TiWSi4 in Amm2 by PET-OMat-S (machine-learned potential) → volume 14.2 Å^3/atom
HfNb2N3 in P2/m by DFT (r2SCAN) → volume 11.0 Å^3/atom
Li3FeP2O8 in P2_1/m by PBE+U → volume 10.2 Å^3/atom
Ga2InB3N6 in R3, at 3 GPa by rev-vdW-DF2 → volume 11.0 Å^3/atom
nickelous oxide (NiO) in R-3m by DFT (r2SCAN) → volume 9.0 Å^3/atom; vs experiment: NiO (Fm-3m): volume 9.11 Å³/atom (diffraction)
ZrGa2 in Fddd by DFT (PBEsol) → volume 18.1 Å^3/atom; vs experiment: ZrGa2 (Cmmm): volume 17.69 Å³/atom (diffraction)
TaSi in Cmmm by PW91 → volume 15.9 Å^3/atom
LiNbO3-type iron titanium trioxide by PET-OMat-S (machine-learned potential) → volume 10.9 Å^3/atom; vs experiment: FeTiO3 (R-3): volume 10.53 Å³/atom (diffraction)
ordered InTe0.5S0.5 in Fmmm, +1.6% biaxial strain in the (001) plane by DFT (r2SCAN) → volume 30.8 Å^3/atom
LaYAl2O6 in I-42m, -1.6% uniaxial strain along [100] by SevenNet-0+D3(BJ) (machine-learned potential) → volume 10.4 Å^3/atom
Co3NiSi8 in Cmmm, at 15 GPa by DFT (PBE) → volume 12.1 Å^3/atom
InCrO3 in R3c, +2% biaxial strain in the (11-20) plane by DFT (PBE) → volume 11.5 Å^3/atom
ordered Sn0.25Si0.75O2 in C2 by DFT (PBE) → volume 16.4 Å^3/atom
hexagonal close-packed elemental cadmium by DFT (r2SCAN) → volume 21.8 Å^3/atom; vs experiment: volume 21.59 Å³/atom (diffraction)
Au3In3N2Sb2 in P4mm, at 2 GPa by DFT (PBEsol) → volume 19.6 Å^3/atom
WTiSSe3 in P3m1, +1% biaxial strain in the (0001) plane by GFN1-xTB (tight binding) → volume 18.5 Å^3/atom
ordered Ge0.25Si0.75O2 in Pmmm by PET-OMAD-S (machine-learned potential) → volume 8.2 Å^3/atom
Al5GaN6 in P31m, -3% uniaxial strain along [0001] by PET-OMat-S (machine-learned potential) → volume 10.6 Å^3/atom
ordered FeS0.25Te0.75 in Pmm2, +1% biaxial strain in the (100) plane by BLYP (remark: doubtful: it relaxed to a cell whose proportions differ from the given one's by over 8%) → volume 25.4 Å^3/atom
SnP2 in P21/m by DFT (LDA) → volume 21.3 Å^3/atom
Pb2OS in R-3m by DFT (PBEsol) → volume 21.1 Å^3/atom
zinc-blende cadmium(II) telluride by bond-order (force field) → volume 34.1 Å^3/atom; vs experiment: volume 34.01 Å³/atom (diffraction)
pyrite-type ruthenium(IV) sulfide in Pa-3 by DFT (PBE) → volume 15.0 Å^3/atom; vs experiment: volume 14.72 Å³/atom (diffraction)
ordered Ba0.5Sr0.5RuO3 in Imm2, +0.5% biaxial strain in the (001) plane by DFT (PBE) → volume 13.0 Å^3/atom
GeTi2O6 in C2 by SevenNet-0 (machine-learned potential) → volume 18.4 Å^3/atom
Nb3Ru2Al7 in Fmmm, -0.5% biaxial strain in the (100) plane by DFT (PBEsol) → volume 15.2 Å^3/atom
ordered Ga0.2Al0.8As in Cm, -1% uniaxial strain along [001] by DFT (r2SCAN) → volume 22.7 Å^3/atom
TaW6Mo in P2/m, -1% biaxial strain in the (001) plane by EAM (force field) → volume 15.9 Å^3/atom
ordered Hf0.5Ti0.5Si in Cmmm by DFT (LDA) → volume 15.2 Å^3/atom
Fe2Co3Pt3 in P-4m2, +1.6% biaxial strain in the (001) plane by EAM (force field) → volume 12.4 Å^3/atom
sinoite (disilicon dinitride oxide), +1% uniaxial strain along [100] by DFT (PBE) → volume 12.2 Å^3/atom; vs experiment: unstrained Si2N2O (Cmc21): volume 11.70 Å³/atom (diffraction)
PtNiAgCu5 in Pmm2, +0.75% uniaxial strain along [001] by DFT (PBEsol) → volume 12.4 Å^3/atom